Calculated properties

Crystal & Space group & System & Functional & Remark & Calculated bandgap energy [eV] & expt. \\
\hline
Cu₂Bi₂O₂SSe & P4mm, tetragonal & -2.4% uniaxial strain parallel to [001] & DSH & - & 1.34 & unstrained BiCuOS0.5Se0.5 (alloy, P4/nmm): band gap 0.89 eV (infrared diffuse reflectance) \\
SrTa₂S₅O & Cm, monoclinic & +1% uniaxial strain parallel to [001] & r²SCAN50 & - & 4.47 & - \\
Ir₇Cu & Fm3̄m, cubic & cell parameters taken from Pt₇Cu & DFT-HSE06 & - & 0.00 & - \\
La₂Co₂Al & Immm, orthorhombic & - & HISS & - & 0.00 & - \\
Hf2SnS2Se4 & P3m1 & +1% uniaxial strain along [11-20] & rVV10 & - & 0.32 & - \\
Bi₄Sb₂S₃ & P3̄m1, trigonal & (0001) biaxial strain, ε = +0.75% & GLLB-SC & doubtful: the k-points may have missed a band edge, or a crossing of bands & 0.96 & - \\
SnPbSi₆ & P4̄2m, tetragonal & cell parameters taken from SnGeSi₆ & DFT-HSE06 & - & 0.20 & - \\
Sr₂Ge & Fm3̄m, cubic & -1% uniaxial strain parallel to [111] & DFT-HSE06 & - & 0.74 & - \\
H6O2ICl & R3m & -3% biaxial strain in the (0001) plane, other dimensions held & optB88-vdW & doubtful: it relaxed to a cell whose proportions differ from the given one's by over 8% & 4.94 & - \\
ordered MgYCuAs₁.₅P₀.₅ & Cm, monoclinic & - & DFT-PBEsol & - & 0.20 & - \\
ordered Sr₀.₂₅Ca₀.₇₅S & P4/mmm, tetragonal & - & DD-r²SCANH & - & 4.18 & - \\
Ag2SnSSe2 & Cmc21 & - & HISS & - & 1.40 & - \\